WZ InP, -1% biaxial strain in the (0001) plane by PET-OMAD-S+D3(BJ) (machine-learned potential) (remark: without LO-TO splitting) => highest-frequency Γ mode without LO–TO splitting 341 cm⁻¹; vs expt.: unstrained InP (zincblende, F-43m): highest zone-centre phonon 308.2 cm⁻¹ (4.2 K, quoted from earlier work)
ordered Si0.125Ge0.875 (Pmm2, no. 25), +2.25% shear strain between [100] and [010] by MACE-MPA-0 (machine-learned potential) (remark: without LO-TO splitting) => highest-frequency Γ mode without LO–TO splitting 346 cm⁻¹
antiperovskite Ca3SnO by DFT-PBEsol (remark: without LO-TO splitting) => highest-frequency Γ mode without LO–TO splitting 298 cm⁻¹
Li2TaVO6 (R-3, no. 148), on the lattice of Li2TaAsO6 by MACE-MPA-0+D3(BJ) (machine-learned potential) (remark: without LO-TO splitting) => highest-frequency Γ mode without LO–TO splitting 880 cm⁻¹